Calculations on ordered Ge$_{0.25}$Si$_{0.75}$ (space group P$\bar{6}$m2, no. 187) with PET-OMAD-S (machine-learned potential) (remark: without LO-TO splitting) yield a highest Γ-point phonon frequency of 489 cm^-1. Experimentally, Ge0.25Si0.75 (diamond-type random alloy, Fd-3m) has a highest zone-centre phonon of 502 cm⁻¹ (film, 300 K, Raman scattering).